1. orthorhombic KTa$_{2}$Mo$_{2}$Si$_{8}$N$_{16}$ (space group Amm2): r²SCAN formation energy -1.18 eV/atom
2. trigonal TlAgMgCdSe$_{4}$ (space group P3m1): r²SCAN volume 27.3 Å³ per atom
3. orthorhombic K$_{2}$LiAgP$_{2}$O$_{7}$ (001) surface (space group C222$_{1}$): r²SCAN (remark: the crystal distorts in a learned potential) ionisation energy I at the semilocal level 5.06 eV, semilocal EA 1.28 eV
4. orthorhombic scandium zirconium vanadium nitride (ScZr$_{2}$VN$_{4}$) (space group Cmmm): r²SCAN largest local moment 1.76 Bohr magnetons, magnetisation μ$_{0M}$ 0.00 T, magnitude of the spin polarisation P at the Fermi energy 0.00 %, E(lowest non-FM order) − E(FM) -35.1 meV per magnetic atom
5. rhombohedral calcium magnesium oxide (CaMg$_{4}$O$_{5}$) (space group R-3m): r²SCAN formation energy -2.96 eV/atom
6. orthorhombic LaRhO$_{3}$: HSE06 theoretical bandgap 2.16 eV [experimental value: band gap = 1.6 eV (perovskite, approximate value)]
7. trigonal barium bismuth oxide (BaBi$_{2}$O$_{6}$) (space group P-31m): vdW-DF-cx formation energy -1.45 eV/atom
8. monoclinic strontium iridium oxide (Sr$_{2}$Ir$_{3}$O$_{8}$) (space group C2/m): r2SCAN+rVV10 formation energy -1.64 eV/atom
9. orthorhombic beryllium tungsten nitride (BeWN$_{2}$) (space group Pnnm): r²SCAN net magnetic moment μ 0.00 Bohr magnetons per atom
10. AcNiAl (space group P4/nmm): r²SCAN volume 23.9 Å³ per atom
11. rhombohedral intermetallic RhIr$_{2}$Pt$_{4}$ (space group R-3m): r²SCAN density 20.38 g/cm³, ΔE vs. competing phases 30 meV atom⁻¹, crystal binding energy relative to isolated atoms 6.02 eV/atom, DOS at E$_{F}$ 1.30 per eV per atom
12. orthorhombic Li$_{2}$GeO$_{3}$ (space group Cmc2$_{1}$): HSE06 theoretical bandgap 5.67 eV [experimental value: optical gap = 6.0 eV]